{"compound": "Rb2SiP2", "space_group": "Ibam", "method": "r2SCAN0", "calculated min. direct gap [eV]": 3.436}
{"compound": "monoclinic Mo3S4SeTe", "space_group": "Cm, no. 8", "method": "DFT (LDA)", "calculated min. direct gap [eV]": 1.355}
{"compound": "tetragonal AlAgSiS4", "space_group": "I-4, no. 82", "method": "DSH", "calculated min. direct gap [eV]": 4.718}
{"compound": "rhombohedral Sn2Ge2SSe3", "space_group": "R3m, no. 160", "method": "TPSSh", "calculated min. direct gap [eV]": 0.601}
{"compound": "cubic MgTe", "space_group": "F-43m, no. 216", "method": "AM05", "calculated min. direct gap [eV]": 2.460, "lab value": "band gap = 3.6 eV"}
{"compound": "monoclinic NbBiO4", "space_group": "C2/c, no. 15", "system": "-1% biaxial strain in the (001) plane", "method": "LC-ωPBE", "calculated min. direct gap [eV]": 8.920, "energy relative to the unstrained structure [meV/atom]": 1.840, "average in-plane normal stress (+ tensile, − compressive) [GPa]": -2.387, "lab value": "NbBiO4 (P-1): optical gap = 3.36 eV (at an unstated temperature, by diffuse reflectance, on a polycrystal)"}
{"compound": "ScInS3", "space_group": "P21/m", "method": "rVV10", "calculated min. direct gap [eV]": 1.540}
{"compound": "rhombohedral YKTe2", "space_group": "R3m, no. 160", "method": "DFT-HSE06", "calculated min. direct gap [eV]": 2.874}